MgGeN2 in R3m (-2.4% biaxial strain in the (0001) plane) was studied in GGA-PBE, where its volume equals 11.9 Å³ per atom.
Within rev-vdW-DF2, Li2PdIn in F-43m is found to have a volume of 16.3 Å³ per atom.
KAs4O6Br in P6/mmm was studied in PET-OMAD-S (machine-learned potential), where its volume equals 18.3 Å³ per atom. Experiment gives it a volume of 17.91 Å³/atom (diffraction).
cubic ReO3 in Pm-3m (P = 15 GPa) was studied in GGA-PBEsol, where its volume equals 12.7 Å³ per atom. In the lab, ReO3 (Pm-3m) at ambient pressure shows a volume of 13.02 Å³/atom (diffraction).
Within GFN1-xTB (tight binding), rock-salt TiN in Fm-3m (+3.6% uniaxial strain along [001]) is found to have a volume of 9.3 Å³ per atom. Experiment gives unstrained TiN (Fm-3m) a volume of 9.49 Å³/atom (diffraction).
Within r²SCAN, PbTiO3 in P4mm is found to have a volume of 12.9 Å³ per atom. Experimentally, it has a volume of 12.67 Å³/atom (158 K, diffraction).
Within GGA-PBEsol, TiP-type ZrAs in P63/mmc (+1% biaxial strain in the (0001) plane) is found to have a volume of 20.1 Å³ per atom. Measurements on unstrained ZrAs (P63/mmc) find a volume of 20.16 Å³/atom (diffraction).
Within r²SCAN, wurtzite BeTe is found to have a volume of 22.7 Å³ per atom.
ZnO in F-43m (uniaxial [001] strain of +1%) was studied in GGA-PBEsol, where its volume equals 11.8 Å³ per atom. Experiment gives unstrained ZnO (P63mc) a volume of 11.90 Å³/atom (298 K, diffraction).
Within GGA-PBEsol, wurtzite CdS is found to have a volume of 24.8 Å³ per atom. Experimentally, it has a volume of 25.12 Å³/atom (diffraction).
Within GGA-PBE, AlSb (uniaxial [001] strain of -1.5%) is found to have a volume of 30.2 Å³ per atom. Experimentally, unstrained AlSb (F-43m) has a volume of 28.86 Å³/atom (diffraction).
hcp Y (P = 1.5 GPa) was studied in GGA-PBEsol, where its volume equals 30.3 Å³ per atom. Experimentally, Y (P63/mmc) at ambient pressure has a volume of 33.79 Å³/atom (diffraction).
InAl2P2As in P3m1 was studied in GFN1-xTB (tight binding), where its volume equals 23.1 Å³ per atom.
Ti2Mo3 in R-3m was studied in r²SCAN, where its volume equals 15.7 Å³ per atom.
Within PET-OMat-S (machine-learned potential), InSn in P4/mmm is found to have a volume of 28.0 Å³ per atom.
Within GGA-PBEsol, hcp Cd in P63/mmc (uniaxial [0001] strain of -0.8%) is found to have a volume of 21.0 Å³ per atom. Experimentally, unstrained Cd (P63/mmc) has a volume of 21.59 Å³/atom (diffraction).
Within PBEsol+D3(BJ), Al2PSb in P-4m2 is found to have a volume of 23.8 Å³ per atom.
Within GGA-PBE, rhombohedral Al4C3 in R-3m (+1% biaxial strain in the (0001) plane) is found to have a volume of 11.9 Å³ per atom. Experimentally, unstrained Al4C3 (R-3m) has a volume of 11.42 Å³/atom (diffraction).
delafossite CuInO2 in R-3m was studied in BLYP, where its volume equals 15.1 Å³ per atom. Experimentally, it has a volume of 13.60 Å³/atom (diffraction).
β′-AgCd was studied in RPBE, where its volume equals 20.4 Å³ per atom. In the lab, AgCd (Pm-3m) shows a volume of 18.46 Å³/atom (diffraction).
Within DFT-LDA, β-LiAg in Pm-3m is found to have a volume of 14.1 Å³ per atom. In experiments on LiAg (Pm-3m), the volume is 15.90 Å³/atom (diffraction).
B2NP in P-4m2 (-1% biaxial strain parallel to (001)) was studied in GGA-PBEsol, where its volume equals 8.4 Å³ per atom.
Within PBE+D4, AlN (-0.5% biaxial strain parallel to (0001)) is found to have a volume of 10.3 Å³ per atom. As measured, unstrained AlN (P63mc) has a volume of 10.43 Å³/atom (diffraction).
Within PET-OMAD-S (machine-learned potential), rock salt HfN in Fm-3m (-3.6% biaxial strain parallel to (110)) is found to have a volume of 10.9 Å³ per atom. In experiments on unstrained HfN (Fm-3m), the volume is 11.53 Å³/atom (diffraction).